{"formula": "LiCa₃Ga₃", "sg": "No. 12", "case": "(201̄) surface", "xc": "PBEsol", "surface energy σ [J m⁻²]": 0.64}
{"formula": "GdNi₃", "sg": "No. 166", "xc": "r²SCAN", "computed band gap E_g [eV]": 0.00}
{"formula": "Hf₂PbC", "sg": "No. 194", "xc": "isotropic Eliashberg theory in r2SCAN", "superconducting critical temperature T_c (isotropic Migdal–Eliashberg, r2SCAN) [K]": 0.4}
{"formula": "Gd₃ScO₆", "sg": "No. 36", "xc": "HSE06, on the structure from r2SCAN+rVV10, of the electrons alone, at long wavelengths", "optical birefringence": 0.046, "index of refraction": 1.994}
{"formula": "Y₃As₂Te", "sg": "No. 12", "xc": "isotropic Eliashberg theory in r2SCAN", "superconducting T_c within the isotropic approximation to Eliashberg theory [K]": 0.0}
{"formula": "CuAu-ordered In₀.₅Ga₀.₅P", "case": "(001) surface", "xc": "r2SCAN+rVV10", "surface energy σ [J m⁻²]": 1.15}
{"formula": "ZnFe2V3O11", "sg": "P-1", "xc": "r2SCAN+U", "ΔE_f [eV atom⁻¹]": -2.10}
{"formula": "Zn₃BeSe₄", "sg": "No. 215", "xc": "a calculation of effective masses (r2SCAN on HSE06's structure, without spin-orbit coupling)", "electron density-of-states effective mass [m_0]": 0.16, "valence-band DOS effective mass [m_0]": 2.55, "direction-averaged hole mass [m_0]": 0.76, "smallest vertical gap to the next band up among states near the conduction band edge [eV]": 0.88, "electron effective mass in the lightest direction [m_0]": 0.17, "electron effective mass in the heaviest direction [m_0]": 0.17}
{"formula": "Ba₂Al₃Ge", "sg": "No. 25", "case": "(010) surface", "xc": "r²SCAN", "surface energy σ [J m⁻²]": 0.84}
{"formula": "ZnAl₂GeN₄", "sg": "No. 121", "xc": "r²SCAN", "max. principal κ_L (300 K, BTE, r2SCAN) [W/mK]": 82.09}
{"formula": "ZrTa₂C₃", "sg": "No. 164", "xc": "r²SCAN", "ρ(300 K) [μΩ·cm]": 20.1}
{"formula": "Ho2CoC", "sg": "P21/m", "xc": "r²SCAN", "ρ [g cm⁻³]": 9.14, "energy above the convex hull of competing phases [meV atom⁻¹]": 140, "DOS at the Fermi level [per eV per atom]": 0.56}
{"formula": "CaIn5O8", "sg": "F-43m", "case": "temperature: 300", "xc": "PET-OMAD, anharmonic (SCPH), on a structure that the potential relaxed and DFT didn't", "minimum static SCPH frequency in the supercell at 300 K with a machine-learning interatomic potential [cm⁻¹]": 55, "static-limit frequency of the lowest-lying mode that doubles the unit cell, from SCPH at 300 K with a machine-learned force field [cm⁻¹]": 55, "anharmonicity measure σ including zero-point motion at 300 K from SCPH with a machine-learned potential": 0.31, "vibrational free energy F_vib at T = 300 K (SCPH, ML potential) [meV atom⁻¹]": 19.6, "onset temperature of phonon stability (SCPH, ML potential) [K]": 0.0, "anharmonicity score at 300 K for classical nuclei from SCPH with an ML potential": 0.30}
{"formula": "CaMnSi₂O₆", "sg": "No. 15", "xc": "r2SCAN+U", "net magnetic moment μ [μ_B/atom]": 0.00}
{"formula": "CuPt-ordered Ga₀.₅Al₀.₅As", "sg": "No. 160", "xc": "an independent-particle absorption spectrum (r2SCAN, shifted to HSE06's gap)", "theoretical maximum solar cell efficiency for a film 50 nm thick [%]": 9.0, "computed energy of the absorption threshold above the fundamental gap [eV]": 0.06}
{"formula": "Sr₅Nb₂O₁₀", "sg": "No. 36", "xc": "r2SCANh, of the electrons alone, at long wavelengths", "optical birefringence": 0.050, "index of refraction": 1.893}
{"formula": "Mn₃(AsO₄)₂", "sg": "No. 82", "case": "temperature: 300", "xc": "Boltzmann equation in the hybrid HSE06", "mode-averaged phonon linewidth normalized by frequency at 300 K with the HSE06 hybrid functional [%]": 3.8, "HSE06 BTE fraction of phonon thermal conductivity arising from intermode tunneling at 300 K [%]": 45.29}
{"formula": "ordered CuIn₀.₅Al₀.₅Se₂", "sg": "No. 82", "case": "(101) surface", "xc": "r2SCAN+rVV10", "surface energy σ [J m⁻²]": 0.57}
{"formula": "alpha-WO₃", "sg": "No. 129", "xc": "r²SCAN", "volume per atom [Å³/atom]": 14.0, "experiment": "volume = 13.83 Å³/atom (diffraction)"}
{"formula": "Ir₃Se₈", "sg": "No. 148", "xc": "r²SCAN", "net magnetic moment μ [μ_B/atom]": 0.00}
{"formula": "β-GaTe", "xc": "Kwant, on bands from HSE06 with spin-orbit coupling", "remark": "for an indirect gap, without phonons", "J_peak (forward tunnelling) [log₁₀ of A/cm²]": -3.6, "zero-bias specific tunnel resistance [log₁₀ of Ω cm²]": 2.21, "tunneling current density at 0.3 V reverse bias [log₁₀ of A/cm²]": -2.4}
{"formula": "TiTa3B8", "sg": "P6/mmm", "xc": "first-order quasi-harmonic phonons in HSE06 (with r2SCAN's k-mesh correction)", "HSE06 equilibrium volume at 300 K with phonon contributions [Å³/atom]": 8.99, "HSE06 share of the thermal expansion from γ > 0 modes offset by γ < 0 modes at 300 K [%]": 0.00}
{"formula": "NbICl3", "sg": "Immm", "case": "(001) surface", "xc": "r2SCAN+rVV10", "surface energy σ [J m⁻²]": 0.13}
{"formula": "InGaTe₃", "sg": "No. 9", "xc": "PBEsol", "net magnetic moment μ [μ_B/atom]": 0.00}
{"formula": "Ga2Mo3O12", "sg": "Pbcn", "xc": "r2SCAN+U+rVV10", "remark": "without LO-TO splitting", "top zone-centre optical mode [cm⁻¹]": 1030}
{"formula": "P4O8", "sg": "C2/c", "xc": "HSE06+D3", "volume per atom [Å³/atom]": 13.4}
{"formula": "HfZr₂Ir₃", "sg": "No. 63", "xc": "r²SCAN", "net magnetic moment μ [μ_B/atom]": 0.00}
{"formula": "Cu₂HgSiSeS₃", "sg": "No. 8", "xc": "r²SCAN", "BTE-calculated LTC along the a axis at 300 K using r2SCAN [W/mK]": 1.63, "lattice thermal cond. κ_latt ∥ b (T = 300 K, r2SCAN, Boltzmann eq.) [W/mK]": 1.57, "phonon thermal conductivity along the c axis at 300 K from r2SCAN Boltzmann transport calculations [W/mK]": 1.12, "Λ_50 at 300 K (phonon BTE, r2SCAN) [nm]": 50.9, "isotope-pure κ_ph at T = 300 K, averaged over directions (BTE, r2SCAN) [W/mK]": 1.36, "τ_4ph⁻¹/τ_tot⁻¹ for heat-carrying modes (r2SCAN-BTE, T = 300 K) [%]": 23.9}
{"formula": "LiCdBO3", "sg": "P-1", "xc": "rev-vdW-DF2", "ΔE_f [eV atom⁻¹]": -2.08}
{"formula": "Lu₂UO₆", "sg": "No. 71", "xc": "HSE06", "ΔE_f [eV atom⁻¹]": -3.55}
{"formula": "perovskite Mn₂CrSbO₆", "xc": "PBEsol+DMFT at 600 K with no U on the anions", "DMFT absorption onset (α = 5 μm⁻¹) in the insulating state [eV]": 2.4, "α(633 nm) from DMFT [per μm]": 1.1, "R(633 nm) from DMFT [%]": 17, "paramagnetic-phase gap from DMFT optics [eV]": 1.8, "α_sol (200 nm insulator film, DMFT) [%]": 25}
{"formula": "LiOH·H₂O", "sg": "No. 12", "xc": "r²SCAN", "ρ [g cm⁻³]": 1.55, "cohesion energy [eV atom⁻¹]": 3.74, "experiment": "density = 1510 kg/m³ (monoclinic, 298 K)"}